We ran LDA+U on HfVO4 (space group P-4m2) and found that its lowest optical phonon at the zone centre (negative if imaginary) is -96.32 cm⁻¹.
We ran DFT-PBEsol on ilmenite NaSbO3 (space group R-3) (-0.5% biaxial strain in the (0001) plane) and found that its volume is 13.1 Å³/atom. In the lab, unstrained NaSbO3 (R-3) shows a volume of 12.92 Å³/atom (diffraction).
We ran GW (G0W0 from PBE) on Ga2AlPAs2 (space group I-4m2) ((100) in-plane biaxial strain of -2.4%) and found that its calculated smallest direct gap is 1.799 eV.
We ran DFT (r2SCAN) on a sheet of MoW3Se6Te2 (+2% uniaxial strain in its plane, at right angles to a shortest lattice vector, other dimensions held) (remark: doubtful) and found that its ionization energy is 4.97 eV.
We ran PET-OMat-S (machine-learned potential) on NbWMo2 (space group Cmm2) (-1.5% strain applied along the [100] axis) and found that its volume is 16.3 Å³/atom.
When ordered Ge0.5Si0.5O2 (space group C2) is calculated with PBE0, the calculated smallest direct gap is 6.795 eV.
When GeZnSe2 (space group P4mm) (at 6 GPa) is calculated with DFT (LDA), the calculated band gap is 0.00 eV.
When ZnSnN2 (space group Ima2) is calculated with PET-OMAD-S (machine-learned potential), the bulk modulus is 139 GPa.
We ran PW91 on Nb (space group Im-3m) (at 8 GPa) and found that its density of states within about 0.2 eV of the Fermi level is 1.486 states/eV per atom and its mean Fermi velocity is 5.719 10⁵ m/s.
We ran B3LYP on PbGe3Se4 (space group Pm) (under biaxial strain of +3% in the (001) plane, other dimensions fixed) and found that its calculated smallest direct gap is 2.009 eV.
We ran LAK on V2H (space group C222) (-2.4% biaxial strain in the (100) plane) and found that its calculated band gap is 0.00 eV. In the lab, unstrained VH0.5 (alloy) shows a band gap of 0 eV (a metal, no gap).
When Ca2BiNbO6 (space group P4/mmm) is calculated with MACE-MPA-0 (machine-learned potential) (remark: without LO-TO splitting), the highest zone-center phonon frequency is 687 cm-1.
We ran DFT (LDA) on RuCoNiSi6 (space group P3m1) (-2.25% uniaxial strain along [0001]) and found that its density of states within about 0.2 eV of the Fermi level is 0.371 states/eV per atom.
We ran DFT (LDA) on CSi3 (space group Pm) (remark: doubtful: it includes the strain energy of another functional's geometry) and found that its formation energy is 0.28 eV/atom.
When ordered Sn0.4Ge0.6S (space group C2/m) is calculated with DFT-PBEsol, the density is 4.889 g/cm³, the mean distance to the nearest neighbour is 2.660 Å, the lattice constant a is 13.03 Å, the lattice constant b is 3.883 Å, the lattice constant c is 9.488 Å and the β of the conventional cell is 119.4 °.
We ran rev-vdW-DF2 on ZnPbO2 (space group P4mm) and found that its formation energy is -1.18 eV/atom.
When HfSiO4 (space group Cmmm) ((100) in-plane biaxial strain of -2.4%) is calculated with DFT-PBE, the static dielectric constant is 20.0. Experimentally, unstrained HfSiO4 (I41/amd) has a static permittivity of 9.71 (powder, LCR meter at 1 MHz).
When h-BN (space group P6_3/mmc) ((0001) in-plane biaxial strain of -1.5%) is calculated with rev-vdW-DF2, the lattice constant a is 2.474 Å, the lattice constant c is 6.569 Å, the density is 2.367 g/cm³, the mean distance to the nearest neighbour is 1.428 Å, the shortest distance from B to its first shell of neighbours is 1.428 Å and the longest distance from B to its first shell of neighbours is 1.428 Å. As measured, unstrained BN (hexagonal, P63/mmc) has a density of 2.25 g/cm³ (theoretical). As measured, unstrained BN (hexagonal, h-BN, P63/mmc) has a = 2.507 Å (297 K).
We ran rigid-ion Morse (force field) on ordered Ca0.5Sr0.5TiO3 (space group P4/mmm) (at 1.5 GPa) and found that its volume is 11.6 Å³/atom.
When an ultrathin sheet of ordered ReMoS2.5Se1.5 is calculated with PBEsol+SOC (remark: doubtful), the electron affinity is 4.32 eV.
When an ultrathin sheet of ZrSnS2Se2 (in-plane strain: +1.5%, biaxial) is calculated with hybrid DFT (HSE06), the calculated smallest direct gap is 1.058 eV.
We ran PBE+D3(BJ) on TaMoS3Se (space group P3m1) and found that its density of states within about 0.2 eV of the Fermi level is 0.429 states/eV per atom.
When AgCuAl (space group R3m) is calculated with PET-OMAD-S (machine-learned potential), the formation energy is -0.05 eV/atom.
When NaLiB2O4 (space group I-4) (at 1.5 GPa) is calculated with PET-MAD-S 1.6 (machine-learned potential), the volume is 7.8 Å³/atom.